* MgTiAu2 [Fm-3m], (111) surface: r2SCAN meta-GGA work function 3.88 eV
* ordered Sr₀.₂₅Ca₀.₇₅V₃O₈ [C2/m]: HSE06 hybrid DFT (remark: the magnetic order is undecided) largest atomic moment 0.77 μB, magnetisation 0.07 T, lead of parallel spins over the best other order 0.0 meV per magnetic atom
* ScZr₂N₃ [P-3m1]: r2SCAN+rVV10 mean surface energy of the equilibrium shape 1.82 J/m², share of the equilibrium shape on its main form of face 99.4 %, flatness of the equilibrium shape 1, elongation of the equilibrium shape 1, sphericity of the equilibrium shape 0.81, formation energy of a 5 nm particle -1.924 eV per atom
* Zr₃TaN₄ [Pm-3m]: r2SCAN meta-GGA density 9.10 g/cm³, energy above competing phases 120 meV/atom, cohesive energy 7.19 eV/atom, states at Fermi level 0.36 per eV per atom
* Ta₃SnC(011) surface [Cmcm]: r2SCAN meta-GGA surface energy 1.97 J/m²
* In2GeS [I-42d], (110) surface: RPBE (remark: relaxed again to a volume 8% larger than its try's) adsorption energy of C by RPBE 3.79 eV
* Ga₈Zr₃₂BN₂₄ [P-6m2], no spin: r2SCAN meta-GGA volume 13.8 Å³ per atom
* half-Heusler TiFeSb: r2SCAN meta-GGA formation energy -0.36 eV per atom
* K₂PtIn [R3m], hydrogen interstitial: r2SCAN meta-GGA binding energy of one added H atom 0.25 eV, volume that one added H atom takes up 10.8 Å³, change of the cell's net moment with one H atom added 0.00 μB
* cubic perovskite YRh₃B, compare: elements: DFT (PBEsol) volume in PBEsol 14.29 Å³ per atom, formation energy in PBEsol -0.780 eV per atom, largest moment on an atom in PBEsol 0.00 μB [experimental value: volume = 14.44 Å³/atom (diffraction)]
* Pd₃B(001) surface [Pnma]: RPBE (remark: on (001), next to B and Pd) barrier to splitting adsorbed O2 in RPBE 0.254 eV, energy of O2's fragments side by side in RPBE -2.82 eV
* Bi₂SeS₂ [R-3m]: HSE06 hybrid DFT theoretical band gap 1.35 eV
* GdMoO₄F [P2₁/c]: r2SCAN+U bulk modulus 86 GPa
* Ba3Al3N5 [P-1]: DD-RSH-CAM with spin-orbit coupling theoretical band gap 3.27 eV
* NbS2Br2 [C2/m]: r2SCAN+rVV10 formation energy -1.01 eV per atom
* CaVO2 [R-3m]: r2SCAN meta-GGA formation energy -2.72 eV per atom
* Y₃AsTe₂ [C2/m]: r2SCAN+rVV10 shear modulus 41 GPa, Young's modulus 103 GPa
* Pd₄Pt₃ [C2/m], carbon interstitial: r2SCAN meta-GGA binding energy of one added C atom -0.90 eV, volume that one added C atom takes up 9.2 Å³, change of the cell's net moment with one C atom added 0.00 μB
* Fe3CuN [Pm-3m]: r2SCAN meta-GGA volume 10.9 Å³ per atom
* BaNd₂CoO₅(013) surface [Immm]: band alignment (HSE06, as a correction to r2SCAN) (remark: from the mean of two faces 0.4 eV apart; about 0.4 eV more on a face of like energy; 4f levels left out) barrier for electrons from InP by HSE06 2.58 eV
* Sc₁₅OsMo₈O₄₈(20-1) surface [Fmm2]: r2SCAN meta-GGA (remark: may be polar) surface energy 0.85 J/m²
* YCu₃Ni₄O₁₂ [Im-3]: r2SCAN meta-GGA shear modulus 101 GPa, Young's modulus 264 GPa
* BaNd₂NiO₅(010) surface [Immm]: band alignment (HSE06, as a correction to r2SCAN) (remark: about 0.9 eV less on a face of like energy; 4f levels left out) barrier for holes from InP by HSE06 0.39 eV, limiting barrier from InP by HSE06 at the most stable face 0.39 eV
* ZrMoP(10-10) surface [P-62m]: r2SCAN meta-GGA surface energy 2.33 J/m²